Simulation summary

- manganese dioxide [P42nm]: DFT (r2SCAN) volume 9.2 Å³/atom; vs measured: MnO2 (P42/mnm): volume 9.26 Å³/atom (diffraction)
- WTaSe2Te2 [P-6m2], uniaxially strained by -0.8% along [1-100]: rev-vdW-DF2 volume 23.7 Å³/atom
- Rb2AgInCl6 double perovskite: CHGNet 0.3.0+D3(BJ) (machine-learned potential) volume 28.1 Å³/atom
- trigonal Te [P3121], -1% uniaxial strain along [11-20]: PBE+D3(BJ) volume 31.9 Å³/atom; vs measured: unstrained Te (P3121): volume 33.94 Å³/atom (diffraction)
- TaNbN2 [Imm2], -1% isotropic strain within the (100) plane: PW91 volume 10.8 Å³/atom
- Mg2CdZn3O6 [R3], uniaxially strained by -1.2% along [0001]: DFT (PBEsol) volume 12.4 Å³/atom
- HfZr2GeO8 [R-3m]: MACE-MPA-0 (machine-learned potential) volume 10.8 Å³/atom
- TiRuO3 [R3c], -3% isotropic strain within the (0001) plane: DFT (r2SCAN) volume 10.0 Å³/atom